formula & symmetry & theory & remark & energy of formation [eV/atom] & lab value \\
\hline
ordered AuBr$_{0.5}$I$_{0.5}$ & No. 113 & HSE06+D3(BJ) & doubtful: it relaxed to a cell whose proportions differ from the given one's by over 8% & -0.20 & - \\
ScAl$_3$AsS$_3$ & No. 71 & LDA & - & -0.92 & - \\
CrW3Cu4Al4 & I4mm & PBEsol & - & -0.09 & - \\
CaRu$_2$Zn$_2$B & No. 123 & vdW-DF-cx & - & -0.22 & - \\
ordered Zn$_{0.25}$Cd$_{0.5}$Hg$_{0.25}$S & No. 111 & WC & - & -0.56 & - \\
Mg$_4$Pd$_3$AuAl$_2$ & No. 5 & LAK & doubtful: it includes the strain energy of another functional's geometry & -0.51 & - \\
MnAs2 & Pnnm & r²SCAN & doubtful: it includes the strain energy of another functional's geometry & -0.14 & - \\
LaCuSe$_2$ & No. 51 & PBEsol & - & -1.15 & - \\
HgZn$_5$S$_4$Te$_2$ & No. 8 & r2SCAN+rVV10 & - & -0.68 & - \\
WGe$_5$C$_6$ & No. 21 & r²SCAN & - & 0.53 & - \\
NaPbSeI & No. 160 & AM05 & doubtful: it includes the strain energy of another functional's geometry & -0.88 & - \\
Pb$_2$CuAuO$_4$ & No. 123 & HSE06 & - & -0.48 & - \\
Zn5S4Te & I-4 & r2SCAN+D3(BJ)-ATM & doubtful: it includes the strain energy of another functional's geometry & -0.90 & - \\
Ba$_6$S$_5$Te & No. 12 & PET-OMAD-S (machine-learned potential) & - & -2.03 & - \\
Ti$_3$VCN & No. 44 & LDA & doubtful: it includes the strain energy of another functional's geometry & -1.05 & - \\
tetragonal Cs2Rb2OIBr & I4mm, #107 & mBEEF & - & -1.63 & - \\
Mg$_2$ZrPt$_4$Ge & No. 123 & r2SCAN+SOC & - & -0.74 & - \\
FeMn$_3$B$_2$ & No. 42 & r²SCAN & - & -0.07 & - \\
ZrSnBr$_8$ & No. 3 & r2SCAN-L & doubtful: it includes the strain energy of another functional's geometry & -1.25 & - \\
Ta$_2$Ni$_3$Rh & No. 166 & vdW-DF-C09 & - & -0.30 & - \\
Rb$_2$LaBiTe$_2$S$_2$ & No. 10 & LDA & - & -1.20 & - \\
W2IrPt & P4/mmm & PET-OMAD-S (machine-learned potential) & - & -0.25 & - \\
LiNbOsSi & No. 216 & MS2 & - & -0.39 & - \\
GaNbF$_6$ & No. 225 & PET-MAD-S 1.6 (machine-learned potential) & - & -2.90 & - \\
VPtSSe3 & Pm & rVV10 & - & -0.51 & - \\
HfCuSn & P-6m2 & SevenNet-l3i5 (machine-learned potential) & - & -0.24 & - \\
Y$_2$PdZnO$_6$ & No. 148 & MACE-MPA-0 (machine-learned potential) & - & -2.26 & - \\
BaSc$_2$Ag$_3$ & No. 123 & mBEEF & - & -0.31 & - \\
LiBaP & P4/nmm & r²SCAN & - & -1.11 & - \\
Zn$_2$TiO$_4$ & No. 55 & PBEsol & doubtful: two programs disagree under PBEsol & -2.12 & Zn2TiO4 (Fd-3m): formation enthalpy = -1650 kJ/mol (298 K, experimental value quoted from Kubaschewski's tables) \\
ScPtPdZn & I-4m2 & optB88-vdW & - & -0.94 & - \\
BaAg2Se2 & I4/mmm & PET-OMAD-S (machine-learned potential) & - & -0.86 & - \\